Calculated properties

rev-vdW-DF2 gives GeClBr (space group C2/m) a calculated E_g (direct) of 2.360 eV. PET-OMAD-S (machine-learned potential) gives AgNbWO6 (space group P-421m) a lowest Γ-point phonon frequency excluding acoustic modes (imaginary reported as negative) of -32.99 cm^-1. evGW0@r2SCAN gives Ca5Bi2O2 (calcium bismuth oxide) (space group P4/mmm) (+1.2% biaxial strain in the (001) plane) a calculated E_g (direct) of 2.229 eV and a median photon energy of the optical transitions of 5.314 eV. HSE06 hybrid DFT gives ordered ZnSn0.5Ge0.5N2 (space group Pmn2_1) (+1.5% biaxial strain in the (010) plane) a calculated E_gap of 1.89 eV. PET-MAD-S 1.6 (machine-learned potential) gives ordered HgS0.25Se0.5Te0.25 (space group R3m) (remark: without LO-TO splitting) a highest-frequency Γ mode without LO–TO splitting of 240 cm^-1. WC gives caesium lead iodide (space group Cmcm) (+0.8% biaxial strain in the (001) plane) an average volume per atom of 44.6 Å^3/atom. Experiment gives unstrained CsPbI3 (Pnma) a volume of 44.39 Å³/atom (293 K, diffraction). DFT-LDA predicts that VWMnGe (vanadium tungsten manganese germanide) (space group F-43m) (remark: not the ground state; doubtful) has a formation energy from the elements of 0.04 eV/atom. r2SCAN meta-GGA gives Ti2Cu3 intermetallic (space group I4/mmm) (-1% biaxial strain in the (001) plane) (remark: doubtful) an average volume per atom of 13.6 Å^3/atom. Experimentally, unstrained Ti2Cu3 (I4/mmm) has a volume of 13.77 Å³/atom (diffraction).